First-principles data

CdMg3SeTe3 [Amm2] by GW (G₀W₀@r²SCAN) => theoretical E$_g$ (direct) 2.743 eV
TiPt2S5Se [P3m1] by HISS => theoretical E$_g$ (direct) 1.271 eV
cuprite Cu$_2$O, uniaxially strained by +2.25% along [111] by HSE06 hybrid DFT => theoretical E$_g$ (direct) 2.019 eV [observed: unstrained Cu2O (cuprite, simple cubic, Pn-3m): band gap 2.12 eV (300 K, time-resolved two-photon photoemission)]
TaPtGa [F$\bar{4}$3m], uniaxially strained by -1% along [110] by DD-RSH-CAM => theoretical E$_g$ (direct) 1.033 eV
MgSe [P4$_2$/mnm], ε$_{biax}$ = -0.8% in the (100) plane by evGW@r²SCAN => theoretical E$_g$ (direct) 4.945 eV [observed: unstrained MgSe (zincblende, F-43m): band gap 4.0 eV]
ordered CsSr$_{0.5}$Ca$_{0.5}$I$_3$ [Fm$\bar{3}$m] by HSE06 hybrid DFT => theoretical E$_g$ (direct) 4.654 eV
Rb$_3$AgI$_4$ [Cmmm] by HSE06 hybrid DFT => theoretical E$_g$ (direct) 3.780 eV
InSiP [R3m] by optB88-vdW => theoretical E$_g$ (direct) 0.863 eV